Computed values

| compound | symmetry | system | method | remark | result | measured |
|---|---|---|---|---|---|---|
| chalcopyrite MgSiP₂ | - | - | rSCAN | - | directionally averaged hole effective mass (harmonic mean) 0.369 m_e; median optical transition energy E_med 4.997 eV | - |
| C₄H₈N₂O₄ | C2/m | at 2 GPa | HSE06+D3 | - | change in cell volume -7.080 % | - |
| Ga7N2P5 | I-4m2 | +0.75% uniaxial strain along [001] | PBEsol | - | atomic volume 17 Å³ per atom | - |
| TiNbGaC | Pm | - | PET-MAD-S 1.6 (machine-learned potential) | - | shear modulus (VRH average) 107.5 GPa; isotropic Young's modulus in the Voigt–Reuss–Hill (VRH) scheme 262.1 GPa; Poisson's ratio νH in the Hill approximation 0.219; speed of sound (longitudinal, polycrystalline) 6.712 km s⁻¹; vt (polycrystal) 4.027 km s⁻¹; Debye temperature from elastic wave velocities 551.1 K | - |
| Pb3ZrTiRuO9 | Amm2 | - | HSE06 | - | atomic volume 13 Å³ per atom | - |
| Cu3AgCd2Si2S8 | C2 | - | PET-OMAD-S (machine-learned potential) | - | lowest zone-center optical phonon frequency (negative if imaginary) 42.93 1/cm | - |
| Ba₂ZnO₃ | Immm | -1% uniaxial strain along [100] | r2SCAN | - | atomic volume 17 Å³ per atom | unstrained Ba2ZnO3 (C2/c): volume 17.36 Å³/atom (diffraction) |
| MgSiN2 | P-6m2 | - | r²SCAN+D3(BJ) | - | calculated density 2.615 g/cc; average nearest-neighbor distance 1.848 Å; cell parameter a 3.201 Å; cell parameter along the c axis 5.754 Å; avg. NN distance at the Mg site (3 neighbors) 1.848 Å | MgSiN2 (Pna21): density 3140 kg/m³ (ceramic, 300 K) |
| Ta₃V₄ | I4/mmm | - | MACE-MPA-0 (machine-learned potential) | - | K0 174 GPa | - |
| Zn₄SSe₃ | Pmn2₁ | - | PET-OMat-S (machine-learned potential) | - | atomic volume 23 Å³ per atom | - |
| hexagonal Co₃N | - | -1.5% biaxial strain in the (11-20) plane | PBEsol | doubtful | magnetic moment per atom 0.6 μB per atom | - |
| HfNbCoSi2 | I-4m2 | - | LDA | - | formation energy per atom -0.2 eV per atom | - |
| TaCo2Al | Fm-3m | +1% biaxial strain in the (110) plane | OFR2 | - | DOS near EF (about ±0.2 eV) 0.230 states/eV per atom; Fermi-surface average of vF 4.354 10⁵ m/s; near-EF spin polarization 99.96 %; largest atomic spin magnetic moment 1.055 μB; strain energy Es 2.936 meV/atom; mean in-plane normal stress in the tension-positive convention 4.160 GPa | unstrained TaCo2Al (Fm-3m): ordered moment 0.75 μB (for Co) |
| InGaAlSb₃ | Cm | +1.5% uniaxial strain along [001] | PBEsol | - | strain energy Es 1.069 meV/atom; longitudinal stress in uniaxial tension (+) or compression (−) 0.759 GPa | - |
| Ge₃SiC₄ | P6̄m2 | - | WC | - | computed lowest direct band-gap energy E_dir 1.472 eV | - |
| orthorhombic InVO₄ | - | - | DD-RSH-CAM | - | computed lowest direct band-gap energy E_dir 6.571 eV | - |